First-principles data

Compound	Symmetry	Case	experiment	Theory	Remark	Maximum zone-center phonon frequency (no LO-TO splitting) [1/cm]
monoclinic Pd2AuIn4	C2/m, no. 12	-	-	HSE06	doubtful: the k-mesh, or the interpolation on it, may be too coarse; without LO-TO splitting	162
hexagonal SrAgSb	P-6m2, no. 187	-	-	PBEsol	without LO-TO splitting	172
Si3GeC6	Cm	+1.5% biaxial strain in the (100) plane	-	PBEsol	without LO-TO splitting	931
rhombohedral Pb4SSe2Te	R3m, no. 160	at a pressure of 6 GPa	-	SevenNet-0 (machine-learned potential)	without LO-TO splitting	205
orthorhombic Cu2SiSe3	Imm2, no. 44	at a pressure of 2 GPa	-	PBEsol	without LO-TO splitting	427
hexagonal PbTe	P63/mmc, no. 194	(11-20) plane strained biaxially by -2.4%	unstrained PbTe (rock salt, Fm-3m): highest zone-centre phonon = 18 cm⁻¹ (5 K, optical spectroscopy)	GFN1-xTB (tight binding)	without LO-TO splitting	164
trigonal NaLiSnF6	P312, no. 149	-	-	PBEsol	without LO-TO splitting	548
monoclinic As2Te3	-	uniaxially strained by -1.5% along [001]	unstrained As2Te3 (alpha, monoclinic, C2/m): highest zone-centre phonon = 200 cm⁻¹ (powder, 300 K, Raman spectroscopy)	rVV10	without LO-TO splitting	181
Rb2LiInF6	Fm-3m	-	-	B1WC	without LO-TO splitting	503
Mg2ScPd2	C2/m	+0.8% uniaxial strain along [001]	-	HSE06	without LO-TO splitting	274
monoclinic CrCuTe4	P2/m, no. 10	(100) plane strained biaxially by +1.5%	-	PBEsol	without LO-TO splitting	244
hexagonal W4GaC2As	P-6m2, no. 187	-	-	PET-OMAD-S (machine-learned potential)	without LO-TO splitting	648
orthorhombic Sn3PbSi2	Imm2, no. 44	(100) plane strained biaxially by +3.6%	-	PBEsol	without LO-TO splitting	308
rhombohedral ordered SnS0.25Te0.75	R-3m, no. 166	-	-	N12	without LO-TO splitting	178
Ga2Al2NSb3	Cm	-	-	r2SCAN	without LO-TO splitting	528
hexagonal Ca2Zn2Sb2O	P63/mmc, no. 194	-	-	PBEsol	without LO-TO splitting	580
AlGa3N3As	Cm	-	-	PBEsol	without LO-TO splitting	605
tetragonal Ag2TlPO4	I-42m, no. 121	-	-	PBEsol	without LO-TO splitting	938
hexagonal BaGeAs	P-6m2, no. 187	-	-	PET-MAD-S 1.6 (machine-learned potential)	without LO-TO splitting	144
SrCaCu2Ga2	P-3m1	-	-	PET-OMAD-S (machine-learned potential)	without LO-TO splitting	193
tetragonal LuAuO	P4/nmm, no. 129	-	-	SevenNet-l3i5+D3(BJ) (machine-learned potential)	without LO-TO splitting	507
orthorhombic TiRu2PtAl2	Cmmm, no. 65	-	-	PET-OMat-S (machine-learned potential)	without LO-TO splitting	336
tetragonal Sc3RuAg2	P4/mmm, no. 123	uniaxially strained by +2% along [001]	-	PET-OMat-S (machine-learned potential)	without LO-TO splitting	278
RuN2	Pnnm	at 3 GPa	-	HSE06	without LO-TO splitting	1074
monoclinic CuAgHgSnSe2Te2	C2, no. 5	(010) plane strained biaxially by +0.8%	-	PET-OMat-S (machine-learned potential)	without LO-TO splitting	189
SnTe3	P4/mmm	-	-	PBEsol	without LO-TO splitting	148
tetragonal In2AsN	P4/mmm, no. 123	at a pressure of 4 GPa	-	r2SCAN	without LO-TO splitting	279
cubic TiNi4Cu	F-43m, no. 216	lattice fixed to that of ScNi4Cu	-	HSE06	without LO-TO splitting	394
monoclinic Mg2Zn2STe2Se	Pm, no. 6	-	-	r2SCAN	without LO-TO splitting	321
cubic HgNi	Pm-3m, no. 221	(001) plane strained biaxially by -2.25%	-	PBEsol	without LO-TO splitting	195
orthorhombic InGa3P3As	Amm2, no. 38	uniaxially strained by -0.5% along [001]	-	MACE-MPA-0+D3(BJ) (machine-learned potential)	without LO-TO splitting	362
alpha-Sr2VO4	I4/mmm	+3% biaxial strain in the (001) plane, other dimensions held	unstrained Sr2VO4 (I4/mmm): highest zone-centre phonon = 605 cm⁻¹ (polycrystal, 280 K, Lorentz fit to infrared reflectivity)	r2SCAN	without LO-TO splitting	511